DFT results

Measurements on FePt3 (Pm-3m) find a formation enthalpy of -82.6 kJ/mol (give or take 0.024). Within r2SCAN, tetragonal FePt₃ (I4/mmm, tetragonal) is found to have an energy of formation of -0.2 eV/atom. tetragonal La₂PtGe₂ (I4₁/amd, tetragonal) was studied in r2SCAN, where its energy of formation equals -1.1 eV/atom. Re3Be4B4 (I4/mmm) was studied in r2SCAN, where its energy of formation equals -0.1 eV/atom. orthorhombic MnCrO₄ (manganese chromate) (Cmmm, orthorhombic) was studied in r²SCAN+U, where its energy of formation equals -1.9 eV/atom. Within r2SCAN, hexagonal Re₄Os₅B (P6̄m2, hexagonal) (spin polarisation off) is found to have an energy of formation of -0.1 eV/atom. orthorhombic MgGa₂TiO₆ (Pna2₁, orthorhombic) was studied in r2SCAN, where its energy of formation equals -2.7 eV/atom. cubic Ti₆Mn₂₃ (Fm3̄m, cubic) was studied in r2SCAN, where its energy of formation equals 0.0 eV/atom. Within r2SCAN, MgPdC (Pmmn) is found to have an energy of formation of -0.1 eV/atom. Within r²SCAN+rVV10, trigonal Al₃PS₆ (P31m, trigonal) is found to have an energy of formation of -0.9 eV/atom. Within r2SCAN, Al2MoO5 (P-1) is found to have an energy of formation of -2.8 eV/atom. CaNdNi6 (Pm) was studied in r2SCAN, where its energy of formation equals -0.2 eV/atom. AgGaSnO2 (C2/m) was studied in r²SCAN+rVV10, where its energy of formation equals -1.2 eV/atom.